GGA-PBEsol run on Ta4CoNi (space group Cmmm), periodic 2/2 multilayer finished: volume = 15 Å3/atom
PET-OMAD-S (machine-learned potential) run on CsAuTe (space group Cmcm) finished: volume = 41 Å3/atom; vs experimental value: CsAuTe (Pmma): volume 39.55 Å³/atom (diffraction)
revTPSS run on rock-salt ScN (space group Fm-3m) finished: volume = 11 Å3/atom; vs experimental value: volume 11.46 Å³/atom (diffraction)
MACE-MPA-0 (machine-learned potential) run on Zr4NiCo (space group I422) finished: volume = 19 Å3/atom
SevenNet-0+D3(BJ) (machine-learned potential) run on indium vanadate (InVO4) (space group I41/a) finished: volume = 11 Å3/atom; vs experimental value: InVO4 (Cmcm): volume 13.53 Å³/atom (diffraction)
MACE-MPA-0 (machine-learned potential) run on Mn2CoSn (space group F-43m) finished: volume = 14 Å3/atom
GGA-PBEsol run on TaTiW2 (space group Pmmm), periodic 3/3 multilayer finished: volume = 16 Å3/atom
rSCAN run on LiHg2InSe2S2 (space group P-4), periodic 2/2 multilayer finished: volume = 26 Å3/atom
HSE run on ordered HfTa0.5Nb0.5Cr4 (space group P-4m2), periodic 2/2 multilayer finished: volume = 14 Å3/atom
WC run on Li2MnCl4 (space group Cmmm) finished: volume = 19 Å3/atom
r²SCAN run on La2Pt2CuAuZn4 (space group P-4m2), periodic 1/1 multilayer finished: volume = 19 Å3/atom
EAM (force field) run on NiPtCu6 (space group I4mm), periodic 1/1 multilayer finished: volume = 12 Å3/atom
GGA-PBEsol run on Y4AgAuMg2 (space group P4/nmm), 2 + 2 superlattice finished: volume = 24 Å3/atom
GGA-PBEsol run on Hf2Ni3CuGa2 (space group P3m1) finished: volume = 14 Å3/atom
r²SCAN run on Ti3Ta (space group Pmmn) finished: volume = 17 Å3/atom
GGA-PBEsol run on MnPd2Ge (space group Cmcm) finished: volume = 15 Å3/atom
SG4 run on Nb6TlIn (space group Pm-3), periodic 1/1 multilayer finished: volume = 18 Å3/atom
MACE-MPA-0 (machine-learned potential) run on Cs3CuAgI (space group Pmma), periodic 2/2 multilayer finished: volume = 47 Å3/atom
PET-OMat-S (machine-learned potential) run on AgRuRh2Co2 (space group Pmm2), periodic 1/1 multilayer finished: volume = 14 Å3/atom
r²SCAN run on ordered Al0.5In0.5Se (space group P4/mmm), periodic 1/1 multilayer finished: volume = 23 Å3/atom
PET-MAD-S 1.6 (machine-learned potential) run on Ta3Te (space group Pm-3n) finished: volume = 18 Å3/atom
HSE run on Ba2SrMgSe2S2 (space group P2/m), periodic 2/2 multilayer finished: volume = 29 Å3/atom
GGA-PBEsol run on TiIr2 (space group C2/m) finished: volume = 14 Å3/atom
GGA-PBEsol run on Li4ReWS6 (space group R32), periodic 2/2 multilayer finished: volume = 15 Å3/atom